Calculated properties

PET-MAD-S 1.6 (machine-learned potential) gives TiSn₃S₈ (R3̄m, rhombohedral) a C44 of 26.41 GPa, a Poisson's ratio (Hill) of 0.250, an isotropic aggregate V_P of 4.592 km s⁻¹, a v_t (polycrystal) of 2.650 km s⁻¹ and a Debye temperature (elastic) of 308.6 K.
DFT-PBE gives orthorhombic Tl₂Ba₂CuO₆ (Cmce, orthorhombic) a DOS near E_F (about ±0.4 eV) of 0.133 states/eV per atom.
DFT-PBEsol gives a free-standing 2D crystal of ordered WS₁.₅Se₀.₅ (uniaxially strained in-plane by -1%, normal to a shortest lattice vector) a ΔE vs. the undeformed cell of 1.414 meV per atom and a 2D uniaxial stress σ (positive in tension) of -1.458 N/m.
DFT-HSE06 gives a free-standing 2D crystal of ScTeI a computed band gap E_g of 2.12 eV.
MACE-MPA-0+D3(BJ) (machine-learned potential) predicts that MgZn₂Se₃ (P3m1, trigonal) has a C44 of 16.43 GPa.
r²SCAN+rVV10 predicts that IrNi₃Si₄ (R3, rhombohedral) has an E_f of -0.45 eV atom⁻¹.
DFT-PBE predicts that Al₄ZrC₄ (P3̄m1, trigonal) (uniaxial strain ε = -1% along [11̄00]) has a unit-cell parameter a of 3.330 Å, a unit-cell edge length c of 22.12 Å, a density ρ of 3.840 g/cm^3, a mean nearest-neighbor separation of 2.044 Å, a d_min(Al–first shell) of 1.930 Å and a longest Al bond length in the first coordination shell of 2.212 Å. Experiment gives unstrained Al4ZrC4 (P-3m1) a = 3.325, c = 21.972 Å (X-ray powder diffraction).
PET-MAD-S 1.6 (machine-learned potential) gives GaBPSb (P3m1, trigonal) (ε_biax = +1.6% in the (101̄0) plane) (remark: without LO-TO splitting) a highest optical phonon frequency at Γ of 649 cm⁻¹.